| formula | space group | system | method | remark | V/N [Å³ per atom] | experimental value |
|---|---|---|---|---|---|---|
| Cd2Hg2ZnSe5 | R3m | - | r2SCAN+D3(BJ)-ATM+SOC | - | 27.4 | - |
| Ru2IrAg | Pmmm | - | PBEsol | - | 14.3 | - |
| Ag5O3Zr | P31m | - | r²SCAN | - | 15.3 | - |
| Ag3BiTe4 | I4/mmm | - | r²SCAN | - | 27.3 | - |
| Ti8Fe2ZnCd | I4/mmm | -0.75% uniaxial strain along [001] | PET-OMat-S (machine-learned potential) | - | 15.8 | - |
| BaSr2O3 | Cmcm | - | mBEEF | - | 18.4 | - |
| FeLu3Sb | Pm-3m | - | HSEsol | - | 24.1 | - |
| ordered LiCl0.75Br0.25 | Pm-3m | +1.2% (001) biaxial strain | HSE06 | - | 18.0 | - |
| CdZn2S3 | Cmc21 | - | PBEsol | - | 20.9 | - |
| AlGaIn4P4Sb2 | P1 | - | PBEsol | - | 26.2 | - |
| AgNiZn2 | P4/mmm | - | vdW-DF-cx | - | 13.5 | - |
| C6NbSi5 | P3m1 | - | LDA | - | 10.8 | - |
| AgF6Fr2Ga | Fm-3m | +0.75% (111) biaxial strain | PBEsol | - | 17.5 | - |
| MnPd | P4/mmm | - | OFR2 | - | 14.2 | volume = 14.84 Å³/atom (diffraction) |
| Ag5InSb | P4/mmm | - | PET-OMat-S (machine-learned potential) | - | 21.1 | - |
| AlCu2Ni | F-43m | - | EAM (force field) | - | 13.0 | - |
| P3Ta2 | P-6m2 | - | rev-vdW-DF2 | - | 16.8 | - |
| beta′-MoO3 | - | - | CHGNet 0.3.0 (machine-learned potential) | doubtful | 14.8 | volume = 13.18 Å³/atom (diffraction) |
| In4O9Sr3 | R3 | - | SevenNet-0 (machine-learned potential) | - | 15.2 | - |
| Ge2Mo3SiTi3 | P-62m | - | PET-MAD-S 1.6 (machine-learned potential) | - | 15.4 | - |
| Au2K | Imma | - | SOGGA | - | 24.2 | Au2K (P63/mmc): volume = 22.34 Å³/atom (diffraction) |
| NaPt2Te3 | R-3m | - | LDA | - | 26.3 | - |
| Fe2MnSi | Fm-3m | [001] axis strained uniaxially by -0.75% | r²SCAN | - | 10.7 | unstrained Fe2MnSi (Fm-3m): volume = 10.92 Å³/atom (diffraction) |
| GaGe2Sb | I-42d | under 4.5 GPa pressure | PBEsol | - | 24.2 | - |
| ordered CdS0.5Se0.5 | R3m | +3% (0001) biaxial strain | Stillinger-Weber (force field) | - | 27.4 | - |
| Hf3Ru | Immm | - | optPBE-vdW | - | 19.7 | - |
| As4CdGa2Sn | I-42m | - | vdW-DF3-opt2 | - | 25.6 | - |
| α-O5V2 | - | - | r²SCAN | - | 12.7 | volume = 12.91 Å³/atom (diffraction) |
| AgCu2Sn | I-4m2 | - | r2SCAN+SOC | - | 15.6 | - |
| InTe-II | - | +2.4% (111) biaxial strain | r²SCAN | - | 30.9 | unstrained InTe (Fm-3m): volume = 29.22 Å³/atom (diffraction) |
| AgCu4Sn | F-43m | - | vdW-DF-cx | - | 14.1 | - |
| AlCaPd | P4/nmm | - | HSE06 | - | 21.8 | - |